SrCu2GeSe4 (Ama2): theory against experiment

Debye temperature. Measurements give 240 K (polycrystal, calorimetric, Cp/T against T^2). Calculations give 252 K with r²SCAN.

Density. Experiment gives 5.279 g/cm³ (orthorhombic, single crystal, from X-ray cell). Calculations give 5.25 g/cm³ with r²SCANh, 5.18 g/cm³ with HSE, 5.24 g/cm³ with r²SCAN, 5.34 g/cm³ with r²SCAN+rVV10 and 5.4 g/cm³ with HSEsol.